First-principles data

Task: estimate the DFT (PBEsol) result for Ni2SrGe2 (I4/mmm, tetragonal).
Answer: ΔH_f -0.55 eV per atom

Task: estimate the r2SCAN+rVV10 result for Zn14HgCu (P-6m2, hexagonal).
Answer: bulk modulus 99 GPa

Task: estimate the r2SCAN+rVV10 result for the (10-14) Cd2SrAs6O18 surface (R-3m, rhombohedral).
Answer: surface energy 1.09 J/m^2

Task: estimate the r2SCAN+rVV10 result for Sc9K2CsTe12 (C2/m, monoclinic).
Answer: surface energy of the most stable facet and termination 0.36 J/m^2 and Φ (lowest-energy face, lowest-energy termination) 0.78 eV

Q: What does r2SCAN meta-GGA give for Hf20SrSe12 (P21/m, monoclinic)?
A: The magnetic moment is 0.00 μB/atom.

Task: estimate the r2SCAN meta-GGA result for Cu3Ce2Sr10O6N6 (Immm, orthorhombic) (remark: the magnetic order is undecided).
Answer: magnetic moment 0.03 μB/atom

In the lab, MgGeO3 (phase not stated) shows a formation enthalpy of -1208.3 kJ/mol (298 K).
Task: estimate the r2SCAN+rVV10 result for ilmenite-type MgGeO3 (R-3).
Answer: ΔH_f -2.42 eV per atom

Task: estimate the r2SCAN+U result for Na3CuF6 (Ia-3).
Answer: calculated minimum vertical gap between the valence and conduction bands 2.57 eV

Task: estimate the r2SCAN+U result for Sn7TiCr8BiAs7O48 (C2, monoclinic).
Answer: bulk modulus 220 GPa

Q: What does r2SCAN+U+rVV10, with faces that a learned potential relaxed and DFT didn't give for Ni3CaO7 (R-3, rhombohedral)?
A: The 5 nm particle formation energy from slabs optimized with a machine learning potential rather than DFT is -1.090 eV per atom.

Task: estimate the r2SCAN+rVV10 result for CsNb3Sn5 (P6/mmm).
Answer: shear modulus G 53 GPa and E-modulus 131 GPa

Task: estimate the r2SCAN meta-GGA result for Pt8Ni (I4/mmm, tetragonal).
Answer: largest local moment 1.27 Bohr magnetons, magnetisation μ_0M 0.25 T, abs((N_↑ − N_↓)/(N_↑ + N_↓)) at E_F 13 % and energy by which FM order is favored over the best competing order 15 meV per magnetic atom

Task: estimate the the Hubbard-I limit (on PBEsol, with multiplets scaled to measurement) result for rhombohedral praseodymium orthoaluminate.
Answer: f-ion oxidation state (Hubbard-I) 3 and Hubbard-I excitation energy for fⁿ → fⁿ⁺¹ + valence-band hole 5.4 eV

Task: estimate the r2SCAN+rVV10 result for ZnBeAsI (P21/m, monoclinic).
Answer: average volume per atom 23.3 Å³/atom

Q: What does r2SCAN meta-GGA give for CuHf2BTe2 (P3m1)?
A: The magnetic moment is 0.00 μB/atom.

Task: estimate the r2SCAN meta-GGA result for MoMgN2 (P-6m2, hexagonal).
Answer: bulk modulus 262 GPa

Q: What does r2SCAN meta-GGA give for TcTiGe (P-62m, hexagonal)?
A: The ΔH_f is -0.68 eV per atom.

Task: estimate the r2SCAN+rVV10 result for Al6In6SbAs11 (P2221, orthorhombic).
Answer: average volume per atom 25.7 Å³/atom

Task: estimate the r2SCAN meta-GGA result for Ag3SiO4 (C2/c).
Answer: bulk modulus 97 GPa

Q: What does r2SCAN meta-GGA give for GaTlLiKF6 (F-43m, cubic)?
A: The shear modulus G is 22 GPa and the E-modulus is 58 GPa.

Q: What does r2SCAN+rVV10 give for MnNb7S16 (Pmma)?
A: The shear modulus G is 29 GPa and the E-modulus is 73 GPa.

Experimentally, La2TeO6 (P212121) has an optical gap of 4.3 eV (roughly, at an unstated temperature, from a diffuse-reflectance Tauc plot, on a powder).
Task: estimate the r2SCAN meta-GGA result for La2TeO6 (P212121).
Answer: calculated energy band gap 3.87 eV

Task: estimate the r2SCAN meta-GGA result for Ga4PtCs6S10 (Immm, orthorhombic).
Answer: average volume per atom 32.7 Å³/atom

Task: estimate the r2SCAN meta-GGA result for V3C (Cmcm, orthorhombic).
Answer: density 6.38 g/cc, energy above the lowest-energy combination of other phases 29 meV per atom, cohesive energy of the solid 5.81 eV per atom and density of states at the Fermi level 0.46 per eV per atom